* KScHf2O6 (I-42m): DFT (LDA) calculated Eg (direct) 3.158 eV
* cubic CsPbCl3: PBE0@PBE calculated Eg (direct) 3.522 eV
* LiCoF4 (No. 14), +1% uniaxial strain along [010]: DFT-PBE calculated Eg (direct) 0.392 eV
* K2YAgBr6 (No. 225): HSE06@PBE calculated Eg (direct) 4.838 eV
* ZnO, -1.5% biaxial strain in the (11-20) plane: LAK calculated Eg (direct) 1.386 eV; vs experiment: unstrained ZnO (adamantine, P63mc): band gap = 3.3 eV (300 K)
* PbO, free-standing 2D crystal, +2% uniaxial strain along a shortest lattice vector: PBE0@PBE calculated Eg (direct) 4.627 eV
* hexagonal La2O2S (No. 164), +1.5% biaxial strain in the (0001) plane, other dimensions held: PBE0 calculated Eg (direct) 5.174 eV
* ordered LiCd0.5Zn0.5F3 (No. 146), -1.5% biaxial strain in the (11-20) plane: vdW-DF2 calculated Eg (direct) 3.973 eV
* α-quartz SiO2 (P3221), -1% biaxial strain in the (0001) plane: HSE06@PBE calculated Eg (direct) 7.877 eV; vs experiment: unstrained SiO2 (P42/mnm): optical gap = 8.75 eV (single crystal, 290 K, optical absorption threshold)
* BaGaBO3F2 (P-62c): DFT-r2SCAN calculated Eg (direct) 6.302 eV
* ordered Mg2Ge0.5Si0.5O4 (No. 156), -1.6% uniaxial strain along [0001]: HSE06@PBE calculated Eg (direct) 6.017 eV
* ZrPtS4 (No. 10), +2% uniaxial strain along [001]: PBE0@PBE calculated Eg (direct) 2.193 eV
* tetragonal PbTiO3 (No. 99): DFT-r2SCAN calculated Eg (direct) 2.565 eV
* ZnSnSe2 (Pm): BLYP calculated Eg (direct) 1.593 eV
* ScTaO4 (P-4m2): rSCAN calculated Eg (direct) 3.419 eV
* BiSbS3, free-standing 2D crystal, +6% biaxial strain in its plane: DFT-PBE calculated Eg (direct) 1.027 eV
* ordered CdS0.5Se0.5 (No. 129): DFT-HSE06 calculated Eg (direct) 1.504 eV
* Ge5SnN8 (Pm): DFT-r2SCAN calculated Eg (direct) 2.057 eV
* HfZr2O6 (C2), +2.4% uniaxial strain along [100], other dimensions held: PBE0@PBE (remark: doubtful: the pseudopotential, basis or grid may have caused an error) calculated Eg (direct) 6.929 eV
* ordered Sb2Se0.5Te2.5 (No. 1), +3% biaxial strain in the (100) plane, other dimensions held: r²SCAN+D3(BJ) calculated Eg (direct) 0.375 eV
* defect chalcopyrite CdAl2Te4 (I-4): PBE0 calculated Eg (direct) 3.042 eV
* ordered Cs0.5K0.5I (No. 164): GW (G0W0 from PBE) calculated Eg (direct) 5.754 eV
* TiSiO4 (No. 65), +1.5% biaxial strain in the (001) plane: HSEsol calculated Eg (direct) 2.586 eV
* Cd3HgSe4 (Cm): DFT-HSE06 calculated Eg (direct) 0.808 eV